orthorhombic Li$_{3}$Sb (lithium antimonide) in No. 71; SevenNet-l3i5+D3(BJ) (machine-learned potential); volume: 16.2 A^3/atom; vs measured: Li3Sb (Fm-3m): volume 17.75 Å³/atom (diffraction)
alpha-strontium disilicide; GGA-PBE; volume: 23.5 A^3/atom; vs measured: volume 23.26 Å³/atom (diffraction)
MgCdZn6O8 in Cm; DFT-LDA; volume: 12.0 A^3/atom
L12 Ag3Au in Pm-3m; PW91; volume: 18.1 A^3/atom
scheelite-type yttrium orthovanadate; GGA-PBE; volume: 12.1 A^3/atom; vs measured: YVO4 (I41/amd): volume 13.28 Å³/atom (diffraction)
orthorhombic Y$_{3}$AgAu$_{2}$Mg$_{3}$ in No. 38; GGA-PBEsol; volume: 22.0 A^3/atom
monoclinic ordered GaP$_{0.5}$As$_{0.5}$ in No. 6; MACE-MPA-0 (machine-learned potential); volume: 22.2 A^3/atom
Cs2O in R-3m; DFT-LDA (remark: doubtful: it relaxed to a cell whose proportions differ from the given one's by over 8%); volume: 29.6 A^3/atom; vs measured: volume 33.10 Å³/atom (diffraction)
rhombohedral CdInAlS$_{4}$ in No. 160; PBE+D3(BJ); volume: 22.7 A^3/atom
NbWC2 in P4/mmm; DFT-LDA; volume: 10.5 A^3/atom
monoclinic HfSn$_{2}$S$_{4}$Se$_{2}$ in No. 8; PBE+D3(BJ); volume: 23.2 A^3/atom
monoclinic ordered Sn$_{0.25}$Ge$_{0.75}$O$_{2}$ in No. 3; SevenNet-l3i5 (machine-learned potential); volume: 10.2 A^3/atom
HfTiS2Se2 in Pm; PBE+D3(BJ); volume: 21.1 A^3/atom
orthorhombic YScO$_{3}$ (yttrium scandate) in No. 62; PET-OMat-S (machine-learned potential); volume: 12.5 A^3/atom
orthorhombic Ta$_{3}$MoCo$_{2}$ in No. 42; SevenNet-l3i5 (machine-learned potential); volume: 15.2 A^3/atom
monoclinic HfSnO$_{4}$ in No. 14; GGA-PBEsol; volume: 12.4 A^3/atom
rhombohedral LiBiO$_{3}$ (lithium bismuthate) in No. 148; GGA-PBEsol; volume: 12.5 A^3/atom
tetragonal CaN$_{2}$ (calcium diazenide) in No. 139; GGA-PBEsol; volume: 12.4 A^3/atom
tetragonal ordered InTe$_{0.5}$Se$_{0.5}$ in No. 123; MACE-MPA-0 (machine-learned potential); volume: 28.9 A^3/atom
rhombohedral Cd$_{2}$AsPSe$_{6}$ in No. 146; PET-OMAD-S+D3(BJ) (machine-learned potential); volume: 22.9 A^3/atom
Si5GeC2 in P-42m; GGA-PBEsol; volume: 14.7 A^3/atom
tetragonal CsRb$_{2}$TaO$_{8}$ in No. 121; MACE-MPA-0 (machine-learned potential); volume: 18.4 A^3/atom
ScBiSb2Se3Te3 in Pm; SevenNet-0 (machine-learned potential); volume: 32.0 A^3/atom
monoclinic LaYTa$_{2}$O$_{8}$ in No. 3; GGA-PBE; volume: 13.4 A^3/atom